Crystal  Space group  Case  experimental value  Method  Remark  Result
Cr3GaB4  Pmmm  -  -  PBEsol  doubtful  shortest distance from Ga to its first shell of neighbours 2.249 Å; longest distance from Ga to its first shell of neighbours 2.249 Å
monoclinic ScYN$_2$  C2, #5  -  -  r2SCAN+D3(BJ)  -  hole mass (harmonic mean over directions) 0.376 m_e
orthorhombic ordered Sn$_{0.5}$Ge$_{0.25}$Si$_{0.25}$O$_2$  Imm2, #44  (001) plane strained biaxially by -3.6%  -  PBE  -  theoretical band gap 1.64 eV
orthorhombic MoFePt$_2$  Pmmm, #47  -  -  PBEsol  -  lattice constant a 2.705 Å; lattice constant b 3.910 Å; lattice constant c 5.339 Å; density 15.94 g/cm³; mean distance to the nearest neighbour 2.654 Å
cubic vanadium carbide  Fm-3m, #225  with the lattice vectors of NbC  -  optB86b-vdW  -  density of states within about 0.2 eV of the Fermi level 0.810 states/eV per atom; mean Fermi velocity 3.510 10⁵ m/s; largest spin moment on one atom 0.000 μB
Sc2Ge2Te5  P-3m1  -0.8% biaxial strain in the (0001) plane  -  rev-vdW-DF2  -  theoretical smallest direct gap 0.786 eV
rhombohedral CaFe$_2$TiO$_6$  R3, #146  -  -  HSE06  -  net moment 0.00 μB per atom
trigonal CuNiSe$_2$  P3m1, #156  -  -  PET-OMat-S (machine-learned potential)  -  shear modulus (Hill average) 19.19 GPa; Young's modulus (Hill average) 53.16 GPa; elastic constant C11 108.8 GPa; elastic constant C12 80.75 GPa; elastic constant C13 50.81 GPa; elastic constant C33 116.3 GPa
V2RuFe  P4/mmm  -  -  PBEsol  -  net moment 0.31 μB per atom
LuAlO3  R32  -  -  r2SCAN  -  energy of formation -3.41 eV per atom
hafnium disulfide  -  freestanding sheet, with the lattice vectors of HfSe$_2$  -  PBE  -  mean distance to the nearest neighbour 2.584 Å; height between the outermost atoms 2.782 Å; mean distance from the S site to its 3 nearest neighbours 2.584 Å
WMoS3Se  P3m1  +2% biaxial strain in the (0001) plane  -  GFN1-xTB (tight binding)  -  volume 18.3 Å³ per atom
rhombohedral ordered AlP$_{0.5}$As$_{0.5}$  R3m, #160  with the lattice vectors of Al$_2$PSb  -  PBE  -  theoretical smallest direct gap 1.262 eV
3R-WS2  R3m  -0.75% biaxial strain in the (0001) plane  WS2 (P63/mmc): size of the birefringence 1.31 (roughly, optically negative, for light of 1,550 nm, by spectroscopic ellipsometry, on exfoliated multilayer flakes); unstrained WS2 (3R, R3m): electronic permittivity 19 (in the basal plane, 298 K, derived from reflectance at 0.83 um); unstrained WS2 (P63/mmc): refractive index 3.75 (at 1550 nm, in the basal plane, spectroscopic ellipsometry)  r2SCAN+D3(BJ)  -  lowest optical phonon at the zone centre (negative if imaginary) 302.0 cm⁻¹; mean electronic relative permittivity 10.69; long-wavelength refractive index (mean over directions) 3.269; birefringence (extraordinary less ordinary index) -1.254
cubic perovskite BaMoO$_3$  -  -  formation enthalpy -1227 kJ/mol (give or take 0.031, at 298 K, by bomb calorimetry and emf)  LDA  doubtful: it includes the strain energy of another functional's geometry  energy of formation -2.81 eV per atom
tetragonal ThSbS  P4/nmm, #129  -  -  r2SCAN+SOC  doubtful  density of states within about 0.2 eV of the Fermi level 0.399 states/eV per atom